anti-Ruddlesden-Popper Na4OI2: calculated and measured properties

Volume
- calculated, PBE: 25.54 Å³/atom
- calculated, r2SCAN+D4: 24.24 Å³/atom
- calculated, MACE-MPA-0 (machine-learned potential): 25.75 Å³/atom
- calculated, r2SCAN+rVV10: 23.94 Å³/atom
- calculated, PBEsol: 24.35 Å³/atom
- calculated, PET-OMAD-S (machine-learned potential): 24.37 Å³/atom
- calculated, MS-PBEl: 26.17 Å³/atom
- calculated, SevenNet-l3i5 (machine-learned potential): 25.5 Å³/atom
- calculated, HSE06: 24.83 Å³/atom
- calculated, r²SCAN: 24.52 Å³/atom
- calculated, rev-vdW-DF2: 24.62 Å³/atom
- calculated, AM05: 25.36 Å³/atom
- measured: 25.03 Å³/atom (diffraction)
- measured: 24.67 Å³/atom (diffraction)

Lattice constant c
- calculated, PBEsol: 15.88 Å
- calculated, r²SCAN: 15.94 Å
- calculated, HSE06: 16.05 Å
- measured: 16.02 Å (diffraction)
- measured: 15.94 Å (diffraction)

Lattice constant a
- calculated, HSE06: 4.655 Å
- calculated, PBEsol: 4.634 Å
- calculated, r²SCAN: 4.642 Å
- measured: 4.677 Å (diffraction)
- measured: 4.655 Å (anti-K2NiF4 type)

Bulk modulus
- calculated, r2SCAN+rVV10: 26 GPa
- calculated, r²SCAN: 23.6 GPa
- calculated, PBE: 20 GPa
- measured: 52 GPa (tetragonal)